Calculated properties

With PBEsol, we obtain for Ni2GeO4 (Fd-3m) a computed maximum gap around the Fermi energy of 0.598 eV and a computed highest occupied to lowest unoccupied eigenvalue gap of 0.598 eV.
Calculations on the point defect Vac$_\text{N}^{×}$ in Al$_{6}$C$_{3}$N$_{2}$ (R$\bar{3}$m, #166) (33-atom cell) with LDA (remark: doubtful) yield a computed maximum gap around the Fermi energy of 0.569 eV.
Calculations on SnZn$_{2}$SiO$_{6}$ (P2$_{1}$/c, #14) with revTPSS yield a computed maximum gap around the Fermi energy of 2.250 eV and a computed highest occupied to lowest unoccupied eigenvalue gap of 2.250 eV.
Experiment gives Ga2Te5 (I4/m) a smallest direct gap of 1.36 eV (film, optical absorption corrected for scattering). Calculations on Ga$_{2}$Te$_{5}$ (I4/m, #87) with MS2 yield a computed maximum gap around the Fermi energy of 1.196 eV and a computed highest occupied to lowest unoccupied eigenvalue gap of 1.196 eV.
With HSEsol, we obtain for the point defect Cu$_\text{Sn}$ in Pb$_{3}$SnO$_{4}$ (I4mm, #107) (1 in 4) a computed maximum gap around the Fermi energy of 1.765 eV, a computed highest occupied to lowest unoccupied eigenvalue gap of 1.765 eV, a total magnetic moment per cell of 1 μ_B and a maximum site-projected spin moment of 0.694 μ_B.
With PBE0@PBE, we obtain for CaLiSb (P4/nmm, #129) (under +1% of biaxial strain in the (001) plane (on the ordered crystal's own axes)) a computed maximum gap around the Fermi energy of 2.143 eV and a computed highest occupied to lowest unoccupied eigenvalue gap of 2.143 eV.
When undoped SiO2 (amorphous) is measured, the band gap is 8.9 eV (approximate). With PBE+D3(BJ), we obtain for the point defect N$_\text{O}$ (site 3 of 3) in SiO$_{2}$ (Ima2, #46) (4.17% N) a computed maximum gap around the Fermi energy of 4.960 eV and a computed highest occupied to lowest unoccupied eigenvalue gap of 0.842 eV.
With r2SCAN, we obtain for Ag2Ta8O21 (C2/m) a computed maximum gap around the Fermi energy of 2.610 eV and a computed highest occupied to lowest unoccupied eigenvalue gap of 2.610 eV.
Calculations on GeSiO$_{4}$ (P2$_{1}$, #4) with HSEsol yield a computed maximum gap around the Fermi energy of 6.013 eV and a computed highest occupied to lowest unoccupied eigenvalue gap of 6.013 eV.
With r2SCAN, we obtain for InAl3O6 (R3) a computed maximum gap around the Fermi energy of 4.515 eV and a computed highest occupied to lowest unoccupied eigenvalue gap of 4.515 eV.
With mBJ, we obtain for the point defect Al$_\text{Zn}$ in ZnSiN$_{2}$ (R$\bar{3}$m, #166) (1 in 7) a computed maximum gap around the Fermi energy of 3.490 eV and a computed highest occupied to lowest unoccupied eigenvalue gap of 0.000 eV.
With SCAN, we obtain for the point defect Mg$_\text{Ga}$ (site 3 of 4) in Ga$_{4}$Ag$_{4}$S$_{6}$TeSe (P1, #1) (25% Mg) a computed maximum gap around the Fermi energy of 1.185 eV and a computed highest occupied to lowest unoccupied eigenvalue gap of 0.000 eV.
With HSE06, we obtain for In$_{5}$PAs$_{4}$ (Cm, #8) a computed maximum gap around the Fermi energy of 0.549 eV and a computed highest occupied to lowest unoccupied eigenvalue gap of 0.549 eV.
In experiments on In0.5Ga0.5N (alloy, wurtzite, P63mc), the band gap is 1.75 eV (film, 295 K, optical absorption). With HSE06@PBE, we obtain for the point defect B$_\text{Ga}$ in GaInN$_{2}$ (P3m1, #156) (1 in 9) a computed maximum gap around the Fermi energy of 1.192 eV and a computed highest occupied to lowest unoccupied eigenvalue gap of 1.192 eV.
Calculations on a neutral O interstitial in MgCdZnO3 (P21/m) (24-atom cell) with PBEsol yield a computed maximum gap around the Fermi energy of 1.087 eV and a computed highest occupied to lowest unoccupied eigenvalue gap of 1.087 eV.
Calculations on the point defect P$_\text{S}$ (next to 3 Cd and 1 Zn) in ZnCd$_{3}$SeS$_{3}$ (Pmm2, #25) (1 in 12) with PBE yield a computed maximum gap around the Fermi energy of 0.895 eV and a computed highest occupied to lowest unoccupied eigenvalue gap of 0.000 eV.
With PBE, we obtain for the point defect Vac$_\text{H}^{×}$ (next to 1 P) in H$_{4}$PF (P6$_{3}$mc, #186) (36-atom cell) a computed maximum gap around the Fermi energy of 3.852 eV and a computed highest occupied to lowest unoccupied eigenvalue gap of 1.798 eV.
As measured, MoWS2Se2 (alloy, P63/mmc) has an optical gap of 1.74 eV (nanostructure, UV-Vis absorbance). With PBE, we obtain for the point defect S$_\text{W}^{×}$ in MoWS$_{2}$Se$_{2}$ (Cm, #8) (36-atom cell) a computed maximum gap around the Fermi energy of 0.501 eV and a computed highest occupied to lowest unoccupied eigenvalue gap of 0.000 eV.
Calculations on the point defect N$_\text{O}$ in CuCs$_{3}$O (P6$_{3}$/mmc, #194) (1 in 6) with HSE06 yield a computed maximum gap around the Fermi energy of 1.800 eV, a computed highest occupied to lowest unoccupied eigenvalue gap of 1.800 eV and a maximum site-projected spin moment of 0.625 μ_B.
With HSE06@PBE, we obtain for Al$_{5}$GaSb$_{6}$ (Pm, #6) a computed maximum gap around the Fermi energy of 1.435 eV and a computed highest occupied to lowest unoccupied eigenvalue gap of 1.435 eV.
Calculations on the point defect Ti$_\text{i}^{×}$ in TiZrHf$_{2}$O$_{8}$ (P$\bar{4}$2m, #111) (24-atom cell) with HSE06 yield a computed maximum gap around the Fermi energy of 3.070 eV and a computed highest occupied to lowest unoccupied eigenvalue gap of 1.182 eV.
With LDA, we obtain for the point defect C$_\text{P}$ (next to 4 Ga) in AlGa$_{4}$P$_{5}$ (Imm2, #44) (20% C) a computed maximum gap around the Fermi energy of 1.023 eV and a computed highest occupied to lowest unoccupied eigenvalue gap of 0.000 eV.
Calculations on the point defect Zn$_\text{Al}$ (site 1 of 2) in Al$_{2}$InScO$_{6}$ (R3, #146) (1 in 8) with PBEsol yield a computed maximum gap around the Fermi energy of 3.205 eV and a computed highest occupied to lowest unoccupied eigenvalue gap of 0.000 eV.
With HSE06@PBE, we obtain for α-MgSO$_{4}$ a computed maximum gap around the Fermi energy of 7.904 eV and a computed highest occupied to lowest unoccupied eigenvalue gap of 7.904 eV.